Computed values

Calculations on Zr2PtS6 (space group P-3m1) with HSE06+D3 yield a cell parameter a of 3.608 Å, a unit cell dimension c of 17.21 Å, a D_calc of 4.877 g/cc, a ⟨dNN⟩ of 2.493 Å, a smallest first-neighbour distance of platinum of 2.388 Å and a longest Pt bond length in the first coordination shell of 2.388 Å.
Calculations on RuIr (space group P4/mmm) with GGA-PBEsol yield a cell parameter a of 2.680 Å, a unit cell dimension c of 3.804 Å, a D_calc of 17.82 g/cc and a ⟨dNN⟩ of 2.680 Å.
With r²SCAN, we obtain for 2H-ScCuO2 (space group P63/mmc) a cell parameter a of 3.216 Å, a unit cell dimension c of 11.35 Å, a D_calc of 4.589 g/cc, a ⟨dNN⟩ of 1.895 Å, a smallest first-neighbour distance of oxygen of 1.821 Å and a longest O bond length in the first coordination shell of 1.821 Å. Experimentally, it has a = 3.216, c = 11.408 Å (50 K, diffraction).
With r²SCAN+rVV10, we obtain for trigonal GST-147 (under uniaxial strain of -0.75% in the [112̄0] direction) a cell parameter a of 4.267 Å, a unit cell dimension c of 24.15 Å, a D_calc of 6.365 g/cc, a ⟨dNN⟩ of 3.000 Å, a smallest first-neighbour distance of antimony of 2.988 Å and a longest Sb bond length in the first coordination shell of 3.173 Å. When unstrained GeSb4Te7 (hexagonal, P-3m1) is measured, a = 4.21, c = 23.65 Å. When unstrained GeSb4Te7 (trigonal, P-3m1) is measured, the density is 6.503 g/cm³ (calculated from lattice parameters).
Calculations on ScZn₃GaSe₆ (space group R3m) with r²SCAN+D3(BJ) yield a cell parameter a of 3.942 Å, a unit cell dimension c of 56.91 Å, a D_calc of 5.104 g/cc and a ⟨dNN⟩ of 2.446 Å.
With GGA-PBEsol, we obtain for Y₂AgAuTe (space group Amm2) (remark: doubtful) a cell parameter a of 7.188 Å and a unit cell dimension c of 7.837 Å.
Calculations on WTi₃Si₄ (space group Pmm2) with r²SCAN yield a cell parameter a of 3.002 Å, a b of 8.128 Å, a unit cell dimension c of 4.827 Å, a D_calc of 6.200 g/cc and a ⟨dNN⟩ of 2.615 Å.
Calculations on ordered Nb₀.₂₅Ta₀.₇₅ (space group Immm) (under 8 GPa) with r²SCAN yield a cell parameter a of 3.259 Å, a b of 4.620 Å, a unit cell dimension c of 9.224 Å, a D_calc of 15.20 g/cc and a ⟨dNN⟩ of 2.799 Å.
Calculations on zircon-type lutetium orthophosphate (space group I4₁/amd) (under uniaxial strain of -3% in the [001] direction) with r²SCAN yield a cell parameter a of 6.863 Å, a unit cell dimension c of 5.776 Å, a D_calc of 6.591 g/cc, a ⟨dNN⟩ of 1.659 Å, a smallest first-neighbour distance of lutetium of 2.277 Å and a longest Lu bond length in the first coordination shell of 2.288 Å. When unstrained LuPO4 (I41/amd) is measured, the density is 6.53 g/cm³. When unstrained LuPO4 (zircon, I41/amd) is measured, a = 6.798, c = 5.961 Å.
Calculations on GaBP₂ (space group P4̄m2) (under biaxial strain of +2.4% in the (110) plane) with GGA-PBEsol yield a cell parameter a of 3.482 Å, a unit cell dimension c of 5.255 Å, a D_calc of 3.718 g/cc, a ⟨dNN⟩ of 2.123 Å, a smallest first-neighbour distance of phosphorus of 2.059 Å and a longest P bond length in the first coordination shell of 2.317 Å.
Calculations on Rb₂CdCl₂Br₂ (space group I4/mmm) with r²SCAN yield a cell parameter a of 5.249 Å, a unit cell dimension c of 16.96 Å, a D_calc of 3.652 g/cc and a ⟨dNN⟩ of 2.894 Å.
With r²SCAN, we obtain for Al₃PAs₂ (space group P3m1) a cell parameter a of 3.965 Å, a unit cell dimension c of 9.713 Å, a D_calc of 3.287 g/cc, a ⟨dNN⟩ of 2.412 Å, a smallest first-neighbour distance of arsenic of 2.439 Å and a longest As bond length in the first coordination shell of 2.456 Å.